First-principles data

DFT (r2SCAN) run on Y2Pt9Al16 (Immm) finished: volume per atom = 16.6 Å³ per atom
DFT (r2SCAN) run on K3AgMo2O8 (P-3m1) finished: volume per atom = 17.2 Å³ per atom
DFT (r2SCAN) run on Hf2PdZn6 (P-3m1) finished: volume per atom = 15.7 Å³ per atom
DFT (r2SCAN) run on Sc2Ru5InB2 (P4/mbm) finished: volume per atom = 13.8 Å³ per atom
r2SCAN+rVV10 run on HgPtCl5 (C2/c) finished: volume per atom = 24.3 Å³ per atom
r2SCAN+U run on Co2OF3 (Cmcm) finished: volume per atom = 11.1 Å³ per atom
DFT (r2SCAN) run on Zr3Cu5Al6 (Pmmn) finished: volume per atom = 15.5 Å³ per atom
DFT (r2SCAN) run on Sc2IrPt (P4/mmm) finished: volume per atom = 17.1 Å³ per atom
DFT (r2SCAN) run on Y4Ni2Pd (I-42d) finished: volume per atom = 22.6 Å³ per atom
DFT (r2SCAN) run on MgMn2Au8 (C2/m) finished: volume per atom = 17.0 Å³ per atom
DFT (r2SCAN) run on edgarbaileyite (Hg6Si2O7) finished: volume per atom = 17.1 Å³ per atom [experimental value: volume 16.74 Å³/atom (diffraction)]
r2SCAN+rVV10 run on BaSr3Sb2O (I4mm) finished: volume per atom = 31.6 Å³ per atom